Computed values

DFT-r2SCAN gives TiNiSi-type NiMnGe a K0 of 119 GPa.

DFT-r2SCAN gives Ga3Fe2Mn [Cmmm, No. 65] a K0 of 127 GPa.

DFT-PBEsol gives MoHfO4 [C2/m, No. 12] a K0 of 169 GPa.

DFT-r2SCAN predicts that Ga3Co2Ti3 [P-62m, No. 189] has a K0 of 145 GPa.

r2SCAN+rVV10 gives NaCl-type LaTe a K0 of 61 GPa. As measured, it has a bulk modulus of 60.6 GPa.

r2SCAN+rVV10 predicts that SnCdAg2SeS3 [Pc, No. 7] has a K0 of 56 GPa.

DFT-r2SCAN gives Co2Fe2ErB [Cmm2, No. 35] a K0 of 156 GPa.

DFT-r2SCAN predicts that NiAsO3 [P1, No. 1] has a K0 of 101 GPa.

DFT-PBEsol gives Zn3Y2 [Cmcm, No. 63] a K0 of 68 GPa.

DFT-r2SCAN gives Pt4Pd [I4/m, No. 87] a K0 of 246 GPa.

DFT-r2SCAN predicts that TmZn3 [Pnma] has a K0 of 86 GPa.

r2SCAN+rVV10 gives PbTeO3 [P4_1, No. 76] a K0 of 44 GPa.